First-principles data

[HSE06+D3(BJ)] C10H5FN2 (P-1), at a pressure of 1.5 GPa (remark: doubtful: the cell isn't fully relaxed): volume = 10.1 Å^3/atom; vs measured: C10H5FN2 (P-1) at ambient pressure: volume 11.77 Å³/atom (293 K, diffraction)
[r2SCAN] KAuCdS2 (P2/c): volume = 26.2 Å^3/atom
[PET-MAD-S 1.6 (machine-learned potential)] Ca2N2Cl (C2/c): volume = 17.1 Å^3/atom
[PET-OMat-S (machine-learned potential)] AuAg4In (Cmmm): volume = 18.5 Å^3/atom
[MACE-MPA-0 (machine-learned potential)] CsPrS2 (R-3m), at a pressure of 1 GPa: volume = 31.4 Å^3/atom
[r2SCAN+D3(BJ)] C4H4Cl2 (P-1), at a pressure of 3 GPa: volume = 10.9 Å^3/atom
[PBEsol] TiRh4Zn2Ge (P4/mmm): volume = 13.4 Å^3/atom
[r2SCAN] Cr5NiSe8 (P2/m): volume = 19.5 Å^3/atom
[PBEsol] Mg4Zr3TiO12 (P4/mmm), at a pressure of 2 GPa: volume = 12.7 Å^3/atom
[PET-OMAD-S+D3(BJ) (machine-learned potential)] Zr5SSe9 (P3m1), at a pressure of 3 GPa: volume = 21.1 Å^3/atom
[PET-OMat-S (machine-learned potential)] Co5Al4 (I4/mmm): volume = 12.1 Å^3/atom
[r2SCAN] WTa2 (P-1): volume = 17.3 Å^3/atom
[PET-OMat-S+D3(BJ) (machine-learned potential)] thiourea phase V (thiocarbamide), at a pressure of 8 GPa: volume = 7.9 Å^3/atom; vs measured: CH4N2S (Pnma) at ambient pressure: volume 11.27 Å³/atom (diffraction)
[HSE06] NbAu4 (I4/mmm): volume = 17.5 Å^3/atom
[PBEsol] InGaAl3Sb5 (Cm), +1.6% (001) biaxial strain: volume = 30.7 Å^3/atom
[Stillinger-Weber (force field)] Zn4HgSeTe4 (P1): volume = 28.2 Å^3/atom